Computed values

| Crystal | Space group | System | Theory | Remark | Result | expt. |
|---|---|---|---|---|---|---|
| PbGa$_5$P$_4$ | No. 160 | - | SevenNet-0 (machine-learned potential) | - | bulk modulus 54 GPa | - |
| Si2GeO6 | C222 | -2.4% biaxial strain in the (001) plane | SevenNet-0 (machine-learned potential) | - | volume 14.6 Å³/atom | - |
| LaScHf$_2$O$_7$ | No. 5 | under uniaxial strain of +1.6% in the [010] direction, other dimensions fixed | DFT (PBEsol) | - | hole mass (harmonic mean over directions) 1.528 m_e; energy relative to the unstrained cell 0.741 meV/atom; uniaxial stress, positive in tension 1.323 GPa | - |
| Al2SeS | P-6m2 | at 4 GPa | PBE+D3(BJ) | without LO-TO splitting | highest zone-center phonon 508 cm-1 | - |
| WMo$_3$N$_4$ | No. 10 | - | DFT (PBE) | doubtful: the cells may differ in a second way, such as a distortion that only some of them made, so their differences needn't come from the stated change | density 10.82 g/cm³; mean distance to the nearest neighbour 2.177 Å | - |
| beryllium (Be) | No. 194 | under 4 GPa | DFT (PBEsol) | without LO-TO splitting | highest zone-center phonon 728 cm-1 | - |
| TiVO4 | I41md | - | DFT (PBEsol) | - | volume 10.0 Å³/atom | - |
| Ag$_3$In | No. 65 | - | LAK | - | density of states within about 0.2 eV of the Fermi level 0.259 states/eV per atom | - |
| 1T-palladium ditelluride | - | under 6 GPa | DFT (PBEsol) | - | volume 22.3 Å³/atom | PdTe2 (P-3m1) at ambient pressure: volume = 23.90 Å³/atom (113 K, diffraction) |
| WAsBi | No. 31 | - | DFT (PBE) | - | density of states within about 0.2 eV of the Fermi level 0.547 states/eV per atom | - |
| RhPt$_2$ | No. 71 | - | DFT (PBE) | - | calculated band gap 0.00 eV | - |
| TiMo$_2$NbS$_8$ | No. 156 | - | PBE+D3(BJ) | - | density 4.574 g/cm³; mean distance to the nearest neighbour 2.420 Å; lattice constant a 3.222 Å; lattice constant c 23.79 Å; mean distance from the Nb site to its 6 nearest neighbours 2.448 Å | - |
| vanadyl arsenate (VAsO$_5$) | No. 2 | biaxial ε$_∥$ = +3%, (001) plane | vdW-DF2 | - | electron effective mass 3.08 m_e | - |
| CrVO$_3$ | No. 161 | - | r2SCAN meta-GGA | - | density of states within about 0.2 eV of the Fermi level 0.354 states/eV per atom; spin polarisation near the Fermi level -100 %; largest spin moment on one atom 2.201 μB | - |
| InGa$_5$As$_6$ | No. 146 | - | DFT (PBEsol) | - | density 5.367 g/cm³; mean distance to the nearest neighbour 2.464 Å; lattice constant a 6.999 Å; lattice constant c 19.97 Å; mean distance from the As site to its 4 nearest neighbours 2.484 Å | - |
| CoFe | Cmm2 | +4.5% biaxial strain in the (010) plane | DFT (PBEsol) | - | longest distance from Co to its first shell of neighbours 2.526 Å; strain normal to the (010) plane -3.495 % | - |